ReMo3Se8 (space group Imm2) by rev-vdW-DF2 -> formation energy -0.5 eV per atom
Zn3SSeTe (space group P3m1) by Stillinger-Weber (force field) (remark: without LO-TO splitting) -> highest zone-center phonon 441 cm⁻¹
ReO3 (space group P6322), +3% biaxial strain in the (0001) plane by DFT (r2SCAN) -> density of states within about 0.2 eV of the Fermi level 0.211 states/eV per atom, energy relative to the unstrained cell 20.18 meV/atom, mean in-plane stress, positive in tension 9.417 GPa
ThGa2 (space group I41/amd), +1.6% biaxial strain in the (001) plane by DFT (r2SCAN) -> lowest optical phonon at the zone centre (negative if imaginary) 52.31 cm⁻¹
trigonal Mn2PBr (space group P3m1) by LDA (VWN) -> magnetic moment 0.1 μB per atom
HfTi5N6 (space group P-6m2) by MACE-MPA-0 (machine-learned potential) -> elastic constant C44 132.4 GPa
monoclinic tungsten molybdenum sulfide (WMo2S6) (space group Cm), -1.5% uniaxial strain along [010] by HSE06@PBE -> calculated smallest direct gap 2.113 eV
BN (space group P-6m2) by rev-vdW-DF2 -> volume 9 Å³ per atom; vs measured: BN (F-43m): volume = 5.91 Å³/atom (diffraction)
tetragonal copper gallium telluride (CuGaTe2) (space group I41/amd) by PBEsol+D3(BJ) (remark: doubtful: it includes the strain energy of another functional's geometry) -> energy relative to the I-42d structure 72.17 meV/atom
titanium bromide (TiBr2), atomically thin sheet by r²SCAN+rVV10 -> ionization energy 4.6 eV
hexagonal MoSeTe (space group P-6m2), +3.6% biaxial strain in the (0001) plane by GW (G0W0 from LDA) (remark: doubtful: the step to a band edge, which was taken from another method's bands, may not hold here) -> calculated band gap 0.2 eV
orthorhombic Pt3Zn3Bi2 intermetallic (space group Pmm2) by PET-OMat-S (machine-learned potential) -> volume 19 Å³ per atom